DFT results

PBE predicts that IrNi<sub>3</sub>Si<sub>4</sub> (space group Pmc2<sub>1</sub>) has a volume per atom of 12.9 Å3/atom.
PBE predicts that In<sub>2</sub>GaNAs<sub>2</sub> (space group P3m1) has a volume per atom of 23.4 Å3/atom.
SCAN predicts that body-centered cubic Ta (P = 3 GPa) has a volume per atom of 17.4 Å3/atom. Experiment gives Ta (Im-3m) at ambient pressure a volume of 18.01 Å³/atom (diffraction).
MACE-MPA-0 (machine-learned potential) predicts that MgAl (space group P4/mmm) has a volume per atom of 19.4 Å3/atom.
PBE predicts that K2IrMoO6 (space group P4/mmm) has a volume per atom of 12.3 Å3/atom.
EAM (force field) predicts that Fe<sub>2</sub>Pt<sub>3</sub>Ni<sub>3</sub> (space group P4mm) ((001)-plane biaxial strain: -2%) has a volume per atom of 12.2 Å3/atom.
SevenNet-l3i5 (machine-learned potential) predicts that L12 Pt3Sn (space group Pm-3m) has a volume per atom of 16.8 Å3/atom. In experiments on it, the volume is 16.00 Å³/atom (diffraction).
SevenNet-0 (machine-learned potential) gives MgPtO<sub>2</sub> (space group R-3m) (+2% uniaxial deformation along [11-20]) a volume per atom of 11.8 Å3/atom.
PET-OMAD-S (machine-learned potential) gives Cu<sub>4</sub>InAu<sub>3</sub>Sn<sub>4</sub> (space group P4mm) ((001)-plane biaxial strain: +0.8%) a volume per atom of 18.5 Å3/atom.
MACE-MPA-0 (machine-learned potential) gives ZnCNi3 (space group Pm-3m) (+3% biaxial strain in the (001) plane) a volume per atom of 11.0 Å3/atom.
r²SCAN+rVV10 predicts that 1T-PtSe<sub>2</sub> (space group P-3m1) (remark: doubtful: it relaxed to a cell whose proportions differ from the given one's by over 8%) has a volume per atom of 21.3 Å3/atom. Experiment gives it a volume of 20.18 Å³/atom (diffraction).
PBE predicts that Cs<sub>2</sub>AgYCl<sub>6</sub> (space group Fm-3m) has a volume per atom of 32.0 Å3/atom.
PBEsol predicts that CuBr (space group P6<sub>3</sub>mc) has a volume per atom of 21.8 Å3/atom. As measured, it has a volume of 23.77 Å³/atom (diffraction).
GFN1-xTB (tight binding) gives ZrMoS4 (space group P-6m2) (remark: doubtful: it relaxed to a cell whose proportions differ from the given one's by over 8%) a volume per atom of 19.5 Å3/atom.
MACE-MPA-0+D3(BJ) (machine-learned potential) gives ordered Sb<sub>2</sub>S<sub>1.5</sub>Te<sub>1.5</sub> (space group C2/m) ((100)-plane biaxial strain: +0.75%) a volume per atom of 28.8 Å3/atom.
r²SCAN gives MgAl<sub>2</sub>CGe (space group P3m1) (P = 3 GPa) a volume per atom of 14.8 Å3/atom.